DFT results

compound & space group & case & method & remark & result & measured \\
\hline
ReGaSi & P4/nmm, no. 129 & (001)-oriented surface & DFT (r2SCAN) & - & E_surf 1.8 J/m² & - \\
Pb2GaSbSe5 & Pnma, no. 62 & - & DFT (r2SCAN) & - & heat of formation -0.6 eV/atom & - \\
CaAg4Al8Si & P4mm, no. 99 & (210)-oriented surface & DFT (r2SCAN) & - & E_surf 1.2 J/m² & - \\
BaPb3Dy2Ta2O12 & R3, no. 146 & - & DFT (r2SCAN) & - & volume 15 A^3/atom & - \\
CdZn2S3 & Cc & - & DFT (r2SCAN) & - & heat of formation -0.9 eV/atom & - \\
rhombohedral LaAlO3 & R-3c & - & r2SCANh & without LO-TO splitting & highest Γ-point phonon frequency 778 cm⁻¹ & - \\
Ge3SiS8 & C2 & - & optB86b-vdW & - & crystal density 2.87 g/cc; signed distance to the hull of all other phases (positive above) 21 meV per atom & - \\
LiGa3Al6SnAs10 & R3m, no. 160 & - & DFT (r2SCAN) & - & heat of formation -0.5 eV/atom & - \\
CaMnGe & P4/nmm, no. 129 & - & DFT (r2SCAN) & without scattering by electrons or spins & lattice contribution to the thermal conductivity along a at 300 K (Boltzmann transport, r2SCAN functional) 7.46 W/mK; component of the lattice thermal conductivity tensor along b at 300 K (DFT-r2SCAN, BTE) 7.46 W/mK; phonon thermal conductivity along the c axis at 300 K from r2SCAN Boltzmann transport calculations 4.46 W/mK; average lattice thermal conductivity κL at 300 K without isotope scattering (Boltzmann transport equation, r2SCAN) 6.84 W/mK; largest eigenvalue of κ_lat (r2SCAN, phonon BTE, T = 300 K) 7.46 W/mK & - \\
ordered Mg0.75Hg0.25Po & I-42m, no. 121 & - & r2SCAN+rVV10 & - & volume 37 A^3/atom & - \\
Ag6Ge4Si6P12S & I-43m, no. 217 & - & hybrid DFT (HSE06) & - & computed Eg^dir 1.50 eV & - \\
Pt5BeSi2 & P4/nmm & - & DFT (r2SCAN) & - & volume 14 A^3/atom & - \\
Zr5Al2B8 & P-3m1, no. 164 & - & DFT (r2SCAN) & - & heat of formation -0.9 eV/atom & - \\
Ca2Mg2(CN2)N2 & Pnma & - & hybrid DFT (HSE06) & - & computed Eg^dir 2.22 eV; crystal density 2.60 g/cc; signed distance to the hull of all other phases (positive above) 134 meV per atom & - \\
K2MgNb4O8 & R-3m, no. 166 & gap: G0W0 & the Bethe-Salpeter equation (on r2SCAN's bands, from G0W0's gap), with any spin-orbit correction & - & E_opt (lowest bright exciton, with any SOC correction) 2.28 eV & - \\
Nb2AlC MAX phase & P63/mmc, no. 194 & - & DFT (r2SCAN) & - & elastic shear modulus 120 GPa; modulus of elasticity 296 GPa & shear modulus = 117 GPa (polycrystal, ultrasonic speeds of sound), Young's modulus = 286 GPa (polycrystal, ultrasonic speeds of sound) \\
Mg2TiO3 & R-3m, no. 166 & - & DFT (r2SCAN) & - & elastic shear modulus 155 GPa; modulus of elasticity 368 GPa & - \\
Cu3Mg2SbO6 & R-3c, no. 167 & - & r2SCAN, Reuss's bound at 300 K & - & bulk modulus (Reuss bound) at 300 K calculated with r²SCAN 115.7 GPa & - \\
Li4ZnAlAs3 & Cm & - & DD-RSH-CAM with spin-orbit coupling & - & computed band gap 1.6 eV & - \\
Ba3Bi4O12 & P4/mmm & - & PBE0 & - & heat of formation -1.6 eV/atom & - \\
SiO2 & I-42d, no. 122 & - & DFT (r2SCAN) & - & min. optical phonon freq. 144 cm⁻¹; spectral width with ε′ < 0 between 770 and 1250 cm⁻¹ 146 cm⁻¹ & - \\
Al2CN & P-4m2, no. 115 & - & DFT (r2SCAN) & - & degree of current spin polarization (negative when minority-spin dominated) 0.00 %; minimum plasma energy ħω_p over all directions 0.46 eV; max. eigenvalue of the ωp tensor 6.33 eV; resistivity–MFP product 14.6 10⁻¹⁶ Ω m²; ρ0λ along the optimal transport axis 9.8 10⁻¹⁶ Ω m²; square root of the Fermi-surface average of v_F² 7.93 10⁵ m/s & - \\
TiTa3B8 & P6/mmm, no. 191 & - & DFT (r2SCAN) & - & heat of formation -0.8 eV/atom & - \\
BaZn2As2 & P-3m1, no. 164 & - & hybrid DFT (HSE06) & - & computed Eg^dir 1.04 eV & - \\
Ti2CoCu & Fm-3m & - & r2SCAN, Reuss's bound at 300 K & - & bulk modulus (Reuss bound) at 300 K calculated with r²SCAN 143.0 GPa & - \\
Sc2Au3Al5 & Cmc21 & - & DFT (r2SCAN) & - & electrical resistivity at 300 K 27 μΩ·cm & - \\
cinnabar-type HgSe & - & - & DD-RSH-CAM with spin-orbit coupling & - & computed band gap 1.5 eV & HgSe (F-43m): band gap = 0.0 eV (zero-gap material) \\
V5Si3 & I4/mcm & - & DFT (r2SCAN) & - & elastic shear modulus 135 GPa; modulus of elasticity 331 GPa & shear modulus = 101 GPa, Young's modulus = 257 GPa (D8m) \\
Hf6ON2 & P-31m & (11-21) surface & DFT (r2SCAN) & - & E_surf 1.8 J/m² & - \\
AgGa4Al4 & I4/mmm, no. 139 & - & revTPSS & - & crystal density 5.53 g/cc; Fermi-level density of states 0.33 per eV per atom & - \\
Zr2N & P42/mnm & (101) surface & DFT (PBEsol) & - & work function φ 3.1 eV & - \\
Si16C17 & P31m, no. 157 & - & DFT (r2SCAN) & - & low-frequency dielectric constant 10 & - \\